At the PBEsol level, Fe<sub>3</sub>Al<sub>3</sub>Te<sub>4</sub>O<sub>4</sub> (space group R3m, No. 160) shows a net magnetization of 0.71 Bohr magnetons per atom. According to PBE+D3(BJ), Li<sub>5</sub>Cl<sub>4</sub>Br (space group I4/mmm, No. 139) (under 16 GPa) (remark: without LO-TO splitting) has a highest optical phonon frequency at Γ of 502 cm^-1. As measured, LiBr0.2Cl0.8 (alloy, Fm-3m) has a highest zone-centre phonon of 189 cm⁻¹ (film, 295 K, far-infrared transmission minimum). According to rSCAN, Ni<sub>2</sub>Pt<sub>2</sub>GeSi<sub>3</sub> (space group Pm, No. 6) has a calculated VBM–CBM gap of 0.00 eV. According to PET-MAD-S 1.6 (machine-learned potential), HfTiO<sub>4</sub> (space group I-4m2, No. 119) (+1.5% biaxial strain in (001), no Poisson relaxation) (remark: without LO-TO splitting) has a highest optical phonon frequency at Γ of 632 cm^-1. At the r²SCAN level, ThTi2O6 (space group C2/c) (+0.5% uniaxial strain along [010]) shows a conduction-band effective mass of 3.09 m0. According to LDA, AlTaO4 (space group Pc) has a frequency of the lowest Γ-point optical mode (negative values denote imaginary frequencies) of 142.8 cm^-1. According to LDA, Rb3TaO8 (space group I-42m) (+2.4% uniaxial strain along [100]) has a volume of 15.4 Å3/atom. Experiment gives unstrained Rb3TaO8 (I-42m) a volume of 16.76 Å³/atom (diffraction). According to PET-OMat-S (machine-learned potential), FeS (space group P6<sub>3</sub>/mmc, No. 194) (remark: doubtful: it relaxed to a cell whose proportions differ from the given one's by over 8%) has a frequency of the lowest Γ-point optical mode (negative values denote imaginary frequencies) of 111.0 cm^-1. According to PET-MAD-S 1.6 (machine-learned potential), InAuCu (space group Imma) has a K<sub>0</sub> of 88 GPa. At the LAK level, NaAg2PS4 (space group I-42m) shows a conduction-band effective mass of 0.30 m0. At the PBE level, NbP (space group I4<sub>1</sub>md, No. 109) ((100) plane strained biaxially by -0.8%) shows an E<sub>strain</sub> of 1.902 meV per atom and an average in-plane stress (tensile positive) of -2.381 GPa. At the PBEsol level, InGaAs<sub>2</sub> (space group P3m1, No. 156) shows a volume of 25.5 Å3/atom. At the LDA level, AgZn (space group P4/mmm) (remark: doubtful: the k-mesh, or the interpolation on it, may be too coarse) shows an average band velocity magnitude at E<sub>F</sub> of 15.27 10⁵ m/s and a total energy with respect to the CsCl structure type of -1.04 meV per atom. At the r²SCAN level, HfTaNb4N6 (space group Pm) (-1.2% uniaxial strain along [010]) shows an a-axis length of 2.958 Å, a unit-cell edge length b of 5.575 Å, a cell length c of 7.939 Å, a theoretical density of 10.52 g cm⁻³, an average nearest-neighbor distance of 2.197 Å and a minimum first-shell distance around Nb of 2.188 Å. At the PET-MAD-S 1.6 (machine-learned potential) level, AgCu2Al (space group R-3m) shows a K<sub>0</sub> of 123 GPa. At the r2SCAN+rVV10 level, monoclinic InGaAl2O6 (space group Cm) (+1% biaxial strain in the (001) plane) (remark: doubtful) shows a harmonic mean of the directional hole effective masses of 5.542 m0. At the PBE level, Mg<sub>10</sub>GeBi (space group C2, No. 5) (under 1.5 GPa) shows a largest Ge–ligand distance in the first coordination shell of 3.194 Å and a volume change of -3.477 %. According to BLYP, bcc Au (remark: doubtful) has a DOS within ~0.2 eV of E<sub>F</sub> of 0.283 states/eV per atom. According to MACE-MPA-0 (machine-learned potential), LiCaCu4 (space group Cmmm) (+1.5% biaxial strain in the (100) plane, other dimensions held) has an E<sub>strain</sub> of 2.483 meV per atom and an average in-plane stress (tensile positive) of 1.594 GPa. At the rev-vdW-DF2 level, MnPS<sub>3</sub> (space group C2/m, No. 12) ((001) plane strained biaxially by +1.6%) shows a largest P–ligand distance in the first coordination shell of 2.203 Å and an out-of-plane strain ε<sub>⊥</sub> for the (001) orientation of -0.639 %. According to PBEsol, NaAgH2O2 (space group Pm) has a volume of 10.5 Å3/atom. According to EAM (force field), MoCo<sub>8</sub>Ni (space group P3m1, No. 156) has a frequency of the lowest Γ-point optical mode (negative values denote imaginary frequencies) of 33.95 cm^-1. According to LDA, LaAgPbSb (space group P4/nmm) (+1.5% biaxial strain in the (110) plane) has a calculated VBM–CBM gap of 0.00 eV. According to PBEsol, La<sub>2</sub>ScGaO<sub>6</sub> (space group Fm-3m, No. 225) has an enthalpy of formation of -3.10 eV atom⁻¹. At the PBE level, PdFePt<sub>3</sub>Ni<sub>3</sub> (space group P-4m2, No. 115) shows a net magnetization of 0.82 Bohr magnetons per atom. According to PBE, B2 TiCo (remark: without LO-TO splitting) has a highest optical phonon frequency at Γ of 229 cm^-1. At the r2SCAN+rVV10 level, a sheet of MoTeSe shows an electron affinity of 3.92 eV. According to LDA, MoC (space group P6<sub>3</sub>/mmc, No. 194) has a DOS within ~0.2 eV of E<sub>F</sub> of 0.331 states/eV per atom and an E − E(P3m1) of -180.7 meV per atom. According to vdW-DF-C09, RbAlPBr (space group Cc) (+1.5% biaxial strain in the (100) plane, other dimensions held) has a conduction-band effective mass of 0.28 m0. According to SevenNet-l3i5 (machine-learned potential), Li2WO4 (space group Fd-3m) (-2.4% biaxial strain in the (001) plane) has an E<sub>strain</sub> of 4.154 meV per atom and an average in-plane stress (tensile positive) of -2.530 GPa. At the PET-OMAD-S (machine-learned potential) level, L12 LaPb<sub>3</sub> ((001) plane strained biaxially by -1%) shows an E<sub>strain</sub> of 0.314 meV per atom and an average in-plane stress (tensile positive) of -0.173 GPa. At the HSEsol level, HfSi<sub>3</sub>O<sub>8</sub> (space group C2/m, No. 12) shows a calculated direct band gap of 5.125 eV.